First-principles data

At the PBE level, hcp aluminum shows an average volume per atom of 16.7 Å^3/atom. Experiment gives Al (Fm-3m) a volume of 16.60 Å³/atom (diffraction).
According to PBE+D3, the (100) surface of CsLiBr2 (P4/nmm) (10.5 Å film) has an electron affinity of 1.85 eV.
At the HSEsol level, the (11-20) face of trigonal Mg3P2 (magnesium phosphide) (P-3m1, trigonal) (10.3 Å thick) shows an electron affinity of 3.32 eV.
According to HSE03, rhombohedral GeBi2Se2Te2 (R3m, rhombohedral) has a calculated energy gap of 0.46 eV.
According to LDA, tetragonal FePt2Hg (P4/mmm, tetragonal) (remark: doubtful: it includes the strain energy of another functional's geometry) has an E_f of -0.14 eV atom⁻¹.
At the LDA level, the (110) tetragonal YLuN2 surface (P4/mmm, tetragonal) (9.5 Å thick) shows a mean nearest-neighbour distance of 2.283 angstrom, a film thickness measured between the outermost atomic centers of 7.127 angstrom and a minimum nearest-neighbour distance of 2.230 angstrom.
At the PBE level, an atomically thin sheet of NbWS4 shows an electron work function of 5.84 eV.
At the r2SCAN level, the (11-20) wurtzite magnesium telluride surface (9.2 Å thick) shows an ionization potential (IP) of 6.22 eV.
According to r2SCAN, Ga2LaYO6 (R32) has a calculated energy gap of 4.63 eV.
At the MACE-MPA-0 (machine-learned potential) level, the (010) monoclinic Bi4S3Te3 surface (Cm, monoclinic) (6.3 Å thick) (remark: doubtful: the cell's symmetry or starting geometry may have kept it from a lower structure) shows an E_surf of 0.35 J m-2.
At the PET-OMat-S (machine-learned potential) level, the (100) orthorhombic Cd5SSe4 surface (Imm2, orthorhombic) (8.7 Å thick) shows an E_surf of 0.27 J m-2.
According to PBE, PdNiGeSi (Pmn21) has an average volume per atom of 14.5 Å^3/atom.